First-principles data

compound	symmetry	system	theory	remark	result	measured
SnSi4C5	I-4m2	-	PET-MAD-S 1.6 (machine-learned potential)	-	enthalpy of formation -0.05 eV atom⁻¹	-
bcc molybdenum	-	-	PBE+SOC	-	cell volume per atom 15.8 Å³/atom	volume 15.59 Å³/atom (diffraction)
In6P5As	C222	+3% biaxial strain in the (001) plane	HSE06@PBE	-	computed Eg^dir 0.814 eV	-
V3Nb2ZrN6	P3m1	under uniaxial strain of -1% in the [0001] direction	RPBE	-	DOS near EF (about ±0.4 eV) 0.434 states/eV per atom; strain energy 1.693 meV/atom; axial stress under uniaxial loading (tensile positive) -5.249 GPa	-
ZnGeO2	P4mm	in the SnGeO2 lattice	PBE0@PBE	-	computed Eg 2.94 eV	-
Bi3Sb	R3m	under biaxial strain of +1.5% in the (0001) plane	PET-OMAD-S (machine-learned potential)	-	strain energy 3.079 meV/atom; half-trace of the in-plane stress tensor (compression negative) 0.965 GPa	-
CsCl-type ruthenium monoaluminide	-	-	DFT-r2SCAN	-	DOS near EF (about ±0.2 eV) 0.757 states/eV per atom; mean carrier speed at the Fermi energy 5.815 10⁵ m/s; melting point 2609 K	melting point 2333 K
W3MoS12	P4	-	DFT-PBEsol	-	cell volume per atom 24.0 Å³/atom	-
ordered K0.5Na0.5MgAs	P4mm	-	DFT-PBEsol	-	enthalpy of formation -0.64 eV atom⁻¹	-
AlBP2	-	isolated sheet	DFT-HSE06	-	ionisation energy 5.67 eV	-
CaH2O2	P-3m1	under biaxial strain of +3% in the (0001) plane	PBE+D3(BJ)	without LO-TO splitting	top zone-centre optical mode 3714 cm^-1	unstrained CaH2O2 (P-3m1): highest zone-centre phonon 3620 cm⁻¹ (Raman spectroscopy)
tetragonal tin monophosphide	-	under biaxial strain of -2% in the (001) plane	PET-MAD-S 1.6 (machine-learned potential)	-	lowest Γ-point phonon frequency excluding acoustic modes (imaginary reported as negative) 233.3 cm^-1	-
Co9NbTa2	P4/mmm	10 GPa	DFT-r2SCAN	-	DOS near EF (about ±0.4 eV) 0.919 states/eV per atom	-
Pb2SbBr	P3m1	under biaxial strain of -0.75% in the (0001) plane	PBE0@PBE	-	computed Eg 1.17 eV	-
1T-tantalum disulphide	-	-	PBE+D3(BJ)	-	cell volume per atom 18.6 Å³/atom	TaS2 (Fmm2): volume 35.06 Å³/atom (diffraction)
ZnAg2SiSe4	I-4	under uniaxial strain of +2% in the [100] direction	DFT-PBEsol	-	computed Eg^dir 0.647 eV	-
WC-type niobium(III) nitride	-	-	DFT-PBEsol	doubtful	Drude plasma frequency for light polarized along c 1.421 eV	NbN (Fm-3m): plasma energy 10.6 eV (film, ellipsometry)
ZnCuH4	Cmmm	-	DFT-PBE	-	computed Eg 0.00 eV	-
α-Ga2O3	R-3c	-2% uniaxial strain along [0001]	DFT-PBEsol	-	a-axis lattice constant 5.030 Å; cell length c 13.19 Å; crystallographic density Dx 6.463 g cm⁻³; mean nearest-neighbour distance 1.928 Å; minimum first-shell distance around Ga 1.928 Å; longest center-to-vertex distance in the Ga coordination polyhedron 2.075 Å	unstrained Ga2O3 (α (corundum type), R-3c): a = 4.979, c = 13.429 Å (297 K, X-ray diffraction), density 6.4762 g/cm³ (297 K, X-ray density)
TaAg	Cmmm	-	PW91	-	DOS near EF (about ±0.2 eV) 0.688 states/eV per atom; mean carrier speed at the Fermi energy 5.585 10⁵ m/s	-
LaAlO3	I4/mcm	+3% uniaxial strain along [001]	PET-MAD-S 1.6 (machine-learned potential)	-	cell volume per atom 11.0 Å³/atom	unstrained LaAlO3 (Pm-3m): volume 11.08 Å³/atom (diffraction)
ordered PbHf0.5Ti0.5O3	P4/mmm	-	DFT-HSE06	-	computed Eg^dir 2.848 eV	-
Sn3SiC4	P-43m	+1.6% biaxial strain in the (001) plane	GW (G0W0 from PBE)	-	computed Eg 2.03 eV	-
indium(II) sulfide	-	isolated sheet, biaxial in-plane strain ε = +0.5%	PW91	-	computed Eg^dir 2.078 eV	-